Computed values

orthoferrite YFeO₃
functional: HSE
mean atomic volume: 11 Å^3/atom
experiment: volume 11.19 Å³/atom (diffraction)

Ga₅Si (space group P-1)
functional: r²SCAN
formation enthalpy: 0.0 eV per atom